Calculated properties

Crystal	Space group	Case	Functional	Remark	Result	experiment
cubic Sr4Zn4Ge19 (110) surface	I-43m, cubic	-	r²SCAN	may be polar	surface energy per unit area 0.81 J m⁻²	-
monoclinic KLaTiOF6	P21, monoclinic	-	r²SCAN	-	cell volume per atom 14.8 A^3/atom	-
trigonal NaAgGeF6	P321, trigonal	-	r²SCAN	-	STH level depth 3.36 eV; EST (hole) 1.65 eV	-
tetragonal Li2CdSiS4	P-421m, tetragonal	Ag substitutional on Cd	r2SCAN, against HSE06's band edges	-	acceptor transition level of the dopant relative to the valence-band maximum 1.01 eV; deepest defect level measured from the nearest band edge 1.01 eV	-
trigonal Hf2TiN3	P-3m1, trigonal	-	r²SCAN	-	calculated density 11.30 g cm⁻³; energy relative to the most stable decomposition products 43 meV per atom; cohesive energy per atom 7.18 eV atom⁻¹; DOS at EF 0.33 per eV per atom	-
cubic PdAl2	Fm-3m, cubic	-	r²SCAN	-	magnetic moment per atom 0.00 μB/atom	-
triclinic Cs12Ag5BiCuV5Te24	P1, triclinic	-	r2SCAN+rVV10	-	cell volume per atom 38.9 A^3/atom	-
orthorhombic Cs2TeO4	Pnma, orthorhombic	-	HSE06	-	calculated energy band gap 4.92 eV	-
orthorhombic Ca2CO4	Pnma, orthorhombic	-	r²SCAN	-	B0 121 GPa	-
rhombohedral Zr7WB16	R-3m, rhombohedral	-	r²SCAN	-	B0 252 GPa	-
monoclinic Be2Ge2AsP3	Pc, monoclinic	-	r²SCAN	-	energy relative to the most stable decomposition products 16 meV per atom; cohesive energy per atom 3.85 eV atom⁻¹	-
orthorhombic TaZnGa2 (111) surface	Cmmm, orthorhombic	-	PBEsol	-	surface energy per unit area 1.55 J m⁻²	-
rhombohedral Sr3Sc4O9	R3, rhombohedral	-	HSE06	-	calculated Eg (direct) 5.17 eV; calculated band gap in the presence of spin-orbit coupling 5.13 eV; calculated density 4.46 g cm⁻³; energy relative to the most stable decomposition products 37 meV per atom	-
AlF3	Pm-3m	-	r2SCAN0	-	ΔHf -3.99 eV atom⁻¹	AlF3 (hexagonal, R-3c): formation enthalpy -1510.4 kJ/mol (298 K)
tetragonal Ge3SiO8	P-421m, tetragonal	-	r²SCAN	-	ε∞ (r2SCAN) 3.80	-
CuAl2O4 spinel	-	-	r²SCAN	-	cell volume per atom 9.4 A^3/atom	volume 9.33 Å³/atom (diffraction)
tetragonal BaSr4ZnBeTiN6	P4/nmm, tetragonal	-	r²SCAN	-	average surface energy of the equilibrium crystal shape 0.60 J m⁻²; relative area of the most exposed facet family in the Wulff construction 49 %; flatness of the Wulff construction 1.97; elongation ratio of the Wulff shape 1; formation energy of a 5 nm nanoparticle -0.935 eV atom⁻¹	-
trigonal Mn2O3	P-31c, trigonal	-	r2SCAN+U	-	cell volume per atom 10.3 A^3/atom	Mn2O3 (Ia-3): volume 10.43 Å³/atom (diffraction)
cubic PtCuBe4	F-43m, cubic	H interstitial	r²SCAN	-	binding energy of an extra hydrogen atom to the host lattice -0.82 eV; excess volume of the cell with one added H atom over the pristine cell 3.1 Å^3; net cell magnetic moment change ΔM for one added H atom 0.00 μB	-
cubic Co2GaAl (211) surface	Fm-3m, cubic	-	r²SCAN	-	E_vac − EF 4.39 eV	-
orthorhombic ZrCuGe	Pnma, orthorhombic	-	r²SCAN	-	ΔHf -0.64 eV atom⁻¹	-
tetragonal CsCdAs	P4/nmm, tetragonal	-	r2SCAN+rVV10	-	shear modulus G 16 GPa; Young's modulus (Y) 39 GPa	-
monoclinic TiO2	C2/m, monoclinic	-	r²SCAN	-	ΔHf -3.31 eV atom⁻¹	TiO2 (P42/mnm): formation enthalpy -943.9 kJ/mol (298 K, CODATA review of thermochemical data)
rhombohedral Ga2Ge2AsTe	R3m, rhombohedral	-	r2SCAN+rVV10	-	shear modulus G 30 GPa; Young's modulus (Y) 74 GPa	-